Computed values

Within r²SCAN+rVV10, AuAsTe (C2/m) is found to have an average volume per atom of 28.1 Å³/atom.

Within r²SCANh, Ge23O44(AsO4) (C2) is found to have an average volume per atom of 13.6 Å³/atom.

PbIn2S4 (C2/m) was studied in r²SCAN, where its average volume per atom equals 25.1 Å³/atom. Experiment gives PbIn2S4 (Pnma) a volume of 22.13 Å³/atom (diffraction).

tetragonal BaMoO4 was studied in r²SCAN, where its average volume per atom equals 16.8 Å³/atom. Measurements on it find a volume of 16.67 Å³/atom (298 K, diffraction).

Within r²SCAN, PdP (P6_3/mmc) is found to have an average volume per atom of 15.6 Å³/atom.

Within r²SCAN+rVV10, HgCdS2 (I-42d) is found to have an average volume per atom of 25.3 Å³/atom.

Mn9Co8Al18As (C2/m) was studied in r²SCAN, where its average volume per atom equals 12.8 Å³/atom.

La2Ni3Ge (R-3m) was studied in r²SCAN, where its average volume per atom equals 17.4 Å³/atom.

BaGa12O19 (P6_3mc) was studied in r²SCAN, where its average volume per atom equals 10.5 Å³/atom.

Within r²SCAN, V8Ru (I4/mmm) is found to have an average volume per atom of 13.2 Å³/atom.

Na3SnSb3 (P2_1/c) was studied in r²SCAN+rVV10, where its average volume per atom equals 33.7 Å³/atom.

Within r²SCAN+rVV10, KAg3Te2 (P-1) (no spin) is found to have an average volume per atom of 27.1 Å³/atom. Experiment gives KAg3Te2 (C2/m) a volume of 27.66 Å³/atom (diffraction).